{"formula": "CaGeCl4", "sg": "P4/nmm", "xc": "rev-vdW-DF2", "atomic volume [Å3/atom]": 24}
{"formula": "AgInPBr", "sg": "P2/m", "case": "at 1.5 GPa", "xc": "r2SCAN", "atomic volume [Å3/atom]": 22}
{"formula": "Hg2STe", "sg": "R-3m", "xc": "MACE-MPA-0 (machine-learned potential)", "atomic volume [Å3/atom]": 26}
{"formula": "CsK", "sg": "Pm-3m", "case": "-3% biaxial strain in the (001) plane", "xc": "LAK", "atomic volume [Å3/atom]": 93}
{"formula": "LiInO2", "sg": "I41/amd", "case": "-1.5% biaxial strain in the (001) plane", "xc": "r²SCAN+rVV10", "atomic volume [Å3/atom]": 11}
{"formula": "TaNb3N4", "sg": "C2/m", "xc": "PET-OMat-S (machine-learned potential)", "atomic volume [Å3/atom]": 11}
{"formula": "VSnSe4", "sg": "P-3m1", "xc": "r²SCAN+rVV10", "atomic volume [Å3/atom]": 23}
{"formula": "Ba2TiZrO6", "sg": "Fm-3m", "xc": "SevenNet-l3i5 (machine-learned potential)", "atomic volume [Å3/atom]": 14}
{"formula": "Al2O3 (aluminum oxide)", "sg": "R3m", "case": "+0.75% (0001) biaxial strain", "expt.": "unstrained Al2O3 (R-3c): volume 8.47 Å³/atom (diffraction)", "xc": "r2SCAN", "atomic volume [Å3/atom]": 9}
{"formula": "HfTaAlC", "sg": "P-3m1", "case": "uniaxial strain ∥ [0001]: -2.4%", "xc": "PET-MAD-S 1.6 (machine-learned potential)", "atomic volume [Å3/atom]": 15}
{"formula": "MgGeN2 (magnesium germanium nitride)", "sg": "P3m1", "xc": "PBE", "atomic volume [Å3/atom]": 12}
{"formula": "BaAg2S2", "sg": "P-3m1", "case": "-3% (10-10) biaxial strain", "expt.": "unstrained BaAg2S2 (P-3m1): volume 23.97 Å³/atom (diffraction)", "xc": "MACE-MPA-0 (machine-learned potential)", "atomic volume [Å3/atom]": 24}
{"formula": "Sr2RuSnO6", "sg": "I4/m", "case": "+0.5% (100) biaxial strain", "xc": "PBE", "remark": "not the ground state", "atomic volume [Å3/atom]": 13}
{"formula": "PbCdTe2", "sg": "R-3m", "case": "-0.5% (0001) biaxial strain", "xc": "PBE", "atomic volume [Å3/atom]": 32}
{"formula": "W2Mn3Si", "sg": "P63/mmc", "case": "uniaxial strain ∥ [0001]: -2.4%", "xc": "MACE-MPA-0 (machine-learned potential)", "atomic volume [Å3/atom]": 12}
{"formula": "PbSc2B2O7", "sg": "R32", "xc": "LDA", "atomic volume [Å3/atom]": 16}